As measured, bulk AlN (zinc blende, F-43m) has a band gap of 5.34 eV (indirect). We ran HSE06@PBE on the zinc-blende AlN(110) surface (18.5 Å slab) and found that its computed band gap is 4.16 eV. We ran PBE on the LiAuSn(10-10) surface in P63/mmc, #194 (16.4 Å slab) and found that its computed band gap is 0.00 eV. When the LiCuBr2(100) surface in Pmn21, #31 (8.0 Å slab) is calculated with PBEsol, the computed band gap is 2.09 eV. As measured, In0.5Ga0.5N (alloy, wurtzite, P63mc) has a band gap of 1.75 eV (film, 295 K, optical absorption). We ran PBE+D3(BJ) on InGaN2 in P-4m2, #115 and found that its computed band gap is 0.18 eV. Experimentally, Cd4HgTe5 (alloy, F-43m) has a band gap of 1.05 eV (300 K, optical transmission). When Cd4HgTe5 in I-4, #82 is calculated with PBE0@PBE, the computed band gap is 1.77 eV. When the GeSi2N4(010) surface in P21/m, #11 (4.4 Å slab) is calculated with HSE06@PBE, the computed band gap is 1.84 eV. When the Cd3S2Se(11-20) surface in P3m1, #156 (6.4 Å slab) is calculated with LDA, the computed band gap is 1.53 eV. When the Mo2Ni3P(10-10) surface in P63/mmc, #194 (8.1 Å slab) is calculated with LDA, the computed band gap is 0.00 eV. We ran PBE on the Co3PdGe4(100) surface in C2/m, #12 (5.8 Å slab) and found that its computed band gap is 0.00 eV. We ran vdW-DF-C09 on the Mn3Sn(0001) surface in P63/mmc, #194 (6.4 Å slab) and found that its computed band gap is 0.00 eV. When the HfZrO4(110) surface in I41/a, #88 (5.4 Å slab) is calculated with HSE06@PBE, the computed band gap is 4.76 eV. When a (100)-cut slab of CoNi3Si4 (~8 Å thick, indexed on the ordered crystal's axes, outermost Si replaced by Ge) is calculated with PW91, the computed band gap is 0.00 eV. We ran vdW-DF-C09 on the (100) surface of GeSiO4 in P-421m (4.3 Å film) and found that its computed band gap is 3.04 eV. When the SrMgSe2(110) surface in P4/mmm, #123 (11.8 Å slab) is calculated with r²SCAN, the computed band gap is 1.74 eV. We ran PBEsol on Hf3MoW2N6 in P3, #143 and found that its computed band gap is 0.00 eV. We ran HSE06 on Cd2Zn2TeSe3 in R3m, #160 and found that its computed band gap is 1.01 eV.